DFT results

According to optB88-vdW, chalcopyrite manganese germanium diarsenide has a ΔEf of 0.0 eV per atom. At the BEEF-vdW level, CsCl-type RhGa shows a ΔEf of -0.7 eV per atom. Experimentally, it has a formation enthalpy of -146.4 kJ/mol (powder, high-temperature direct synthesis calorimetry). According to vdW-DF-cx, tetragonal dimanganese antimonide in #129 has a ΔEf of 0.0 eV per atom. As measured, Mn2Sb (P4/nmm) has a formation enthalpy of -7.8 kcal/mol, or -0.113 eV/atom (298 K). According to r2SCAN, cubic GaMo4S8 in #216 has a ΔEf of -0.9 eV per atom. At the optB86b-vdW level, chalcopyrite zinc tin diphosphide in #122 shows a ΔEf of -0.2 eV per atom. Experimentally, it has a formation enthalpy of -86.6 kJ/mol, or -0.224 eV/atom. At the SCAN level, alpha-calcium silicon nitride shows a ΔEf of -1.4 eV per atom. At the PBE+D3 level, rhombohedral chromic sulphate (Cr2(SO4)3) in #148 (remark: D3 may have made this false) shows a ΔEf of -1.5 eV per atom. In experiments on it, the formation enthalpy is -2950 kJ/mol (hexagonal, 298 K). At the PBE level, orthorhombic BaDy2CuO5 in #62 shows a ΔEf of -2.7 eV per atom. At the vdW-DF2 level, monoclinic Sb5O7I in #14 shows a ΔEf of -1.4 eV per atom. According to r2SCAN+rVV10, PbFCl-type lanthanum oxide chloride has a ΔEf of -3.6 eV per atom. In the lab, it shows a formation enthalpy of -243.9 kcal/mol (298 K). According to r2SCAN0, cubic nickelous oxide (NiO) in #225 has a ΔEf of -1.9 eV per atom. As measured, it has a formation enthalpy of -239.7 kJ/mol (298 K, Kubaschewski thermochemical tables). According to HSE06+D3, LiOH in P4/nmm has a ΔEf of -1.7 eV per atom. Experimentally, LiOH (P4/nmm) has a formation enthalpy of -484.9 kJ/mol (tetragonal, 298 K). According to r2SCANh, cubic cerium monosulfide (CeS) in #225 has a ΔEf of -2.5 eV per atom. Experiment gives CeS (Fm-3m) a formation enthalpy of -459.4 kJ/mol, or -2.381 eV/atom (298 K). According to r2SCANh, SnNb2O6 in C2/c has a ΔEf of -2.6 eV per atom. At the BEEF-vdW level, hexagonal YNiAl in #189 shows a ΔEf of -0.6 eV per atom. At the MACE-MPA-0 (a learned potential that was trained on PBE), at its own relaxed structure and not DFT's level, ErAu in Pm-3m shows a ΔEf of -0.9 eV per atom.